Computed values

Compound, Space group, Case, Theory, Remark, Result, measured
Tl2As2SnS6, P-3, -, PW91, -, mean atomic volume 26.8 A^3/atom, volume = 25.17 Å³/atom (diffraction)
NbWTe4, -, "2D slab, uniaxial ΔL/L0 = +3% along the in-plane direction orthogonal to a shortest lattice vector", GGA-PBE, -, density of states N(E) averaged over approximately EF ± 0.2 eV 0.694 states/eV per atom; energy relative to the unstrained structure 7.662 meV/atom; 2D uniaxial stress σ (positive in tension) 2.045 N/m, -
19H-carborundum, -, "+2% (10-10) biaxial strain, out-of-plane dimension fixed", PET-OMat-S+D3(BJ) (machine-learned potential), -, energy relative to the unstrained structure 14.24 meV/atom; mean in-plane stress σ∥ (positive = tensile) 10.62 GPa, -
Ge2SbScTe5, P3m1, -, rev-vdW-DF2, doubtful, CBM effective mass 0.55 m₀, -
Cd3S2Se, P2/m, -, r²SCAN, -, computed lowest direct bandgap 0.520 eV, -
BaPbZr2O6, I4mm, -, GGA-PBEsol, -, formation enthalpy -2.98 eV atom⁻¹, -
Cs3KRb2Cl3Br3, Cmm2, +3.6% (010) biaxial strain, GGA-PBE, -, mean atomic volume 38.0 A^3/atom, -
Ti4Hf4CN7, Amm2, -, MACE-MPA-0 (machine-learned potential), -, minimum optical phonon frequency ω_min at the Γ point (imaginary modes negative) 107.4 cm-1, -
Bi2Se2Te, -, sheet, CHGNet 0.3.0 (machine-learned potential), -, minimum optical phonon frequency ω_min at the Γ point (imaginary modes negative) 11.34 cm-1, -
In3Al2P4Sb, Cm, -, PET-OMAD-S (machine-learned potential), -, mean atomic volume 24.9 A^3/atom, -
Al6Se5S, Cm, -, PBE+D3(BJ), -, volumetric mass density 3.393 g/cm³; mean nearest-neighbour distance 2.417 Å; lattice constant a 16.33 Å; unit-cell edge length b 3.703 Å; c 11.78 Å; lattice angle β of the conventional cell 126.0 degrees, -
Zr2Rh4AlBi, R-3m, -, GGA-PBEsol, -, density of states N(E) averaged over approximately EF ± 0.2 eV 0.404 states/eV per atom, -
Hf3TiS4Se4, P3m1, -, PET-MAD-S 1.6+D3(BJ) (machine-learned potential), -, elastic tensor component C44 8.24 GPa, -
HfZrC2, R-3m, under +2.25% shear between [1-100] and [11-20], GGA-PBEsol, -, density of states N(E) averaged over approximately EF ± 0.2 eV 0.150 states/eV per atom; energy relative to the unstrained structure 3.611 meV/atom; stress in shear 4.091 GPa; Fermi-surface average of vF 5.850 10⁵ m/s, -
wurtzite mercuric sulfide, P63mc, -1.2% uniaxial deformation along [11-20], BLYP, -, minimum optical phonon frequency ω_min at the Γ point (imaginary modes negative) 26.30 cm-1, -
CuAu-ordered GaAlN2, P-4m2, -2% biaxial strain in the (001) plane, vdW-DF, -, minimum optical phonon frequency ω_min at the Γ point (imaginary modes negative) 245.2 cm-1, -
Sn2HgSeTe2, P3m1, -, GGA-PBE, doubtful: the cell is unstable against strain in DFT, elastic tensor component C11 45.28 GPa; elastic tensor component C12 40.96 GPa; elastic tensor component C13 34.64 GPa; elastic tensor component C33 54.73 GPa; elastic tensor component C44 -16.36 GPa, -
corundum-type indium sesquioxide, -, -, GGA-PBEsol, -, computed lowest direct bandgap 0.980 eV, "In2O3 (cubic, Ia-3): band gap = 2.8 eV"
TiCoPt3Si10, R3m, -, GGA-PBE, -, density of states N(E) averaged over approximately EF ± 0.4 eV 0.306 states/eV per atom, -
Ge5C7, Cm, -, r²SCAN, doubtful: it includes the strain energy of another functional's geometry, formation enthalpy 0.84 eV atom⁻¹, -
Ba2PbSnO6, P4/mmm, -, r²SCAN, -, formation enthalpy -2.21 eV atom⁻¹, -
TiSiC2, P3m1, +0.75% (0001) biaxial strain, RPBE, -, harmonic average of the effective mass of holes over crystal directions 0.325 m₀, -
zirconium oxide, Pbcn, -, SevenNet-l3i5 (machine-learned potential), -, formation enthalpy -3.29 eV atom⁻¹, "ZrO2 (monoclinic, P21/c): formation enthalpy = -1100 kJ/mol (298 K)"
SnGeSi6, R3m, under 2 GPa pressure, LDA, -, minimum optical phonon frequency ω_min at the Γ point (imaginary modes negative) 83.38 cm-1, -
SrBiS2F, P4/nmm, -, PBE+D3(BJ), -, mean atomic volume 22.5 A^3/atom, "volume = 22.98 Å³/atom (300 K, diffraction)"
sulphur, P3221, -, r²SCAN, doubtful: it relaxed to a cell whose proportions differ from the given one's by over 8%, mean atomic volume 27.3 A^3/atom, "S (Fddd): volume = 26.15 Å³/atom (293 K, diffraction)"
MgCoO2, R-3m, -, PET-OMat-S (machine-learned potential), -, elastic tensor component C44 95.52 GPa; Hill-averaged Poisson ratio 0.214; longitudinal wave velocity of the polycrystalline aggregate 7.546 km/s; S-wave velocity of the polycrystalline material 4.552 km/s; θD^el 703.1 K, -
Na3Cl2Br, I4/mmm, +2% (110) biaxial strain, SevenNet-0 (machine-learned potential), -, minimum optical phonon frequency ω_min at the Γ point (imaginary modes negative) 55.40 cm-1, -
CdSnN2, R3m, -, LDA, -, mean atomic volume 15.2 A^3/atom, -
InSbSe2Te, R3m, -, LDA, -, polycrystalline shear modulus in the Voigt-Reuss-Hill approximation 15.58 GPa; polycrystalline Young's modulus (Hill) 41.71 GPa; elastic tensor component C11 87.91 GPa; elastic tensor component C12 39.55 GPa; elastic tensor component C13 29.52 GPa, -
face-centered cubic cobalt metal, -, -, GGA-PBE, -, mean atomic volume 11.0 A^3/atom, "volume = 11.13 Å³/atom (291 K, diffraction)"
Sr3Zr2SnO9, P4/mmm, -, rigid-ion Morse (force field), -, minimum optical phonon frequency ω_min at the Γ point (imaginary modes negative) 70.56 cm-1, -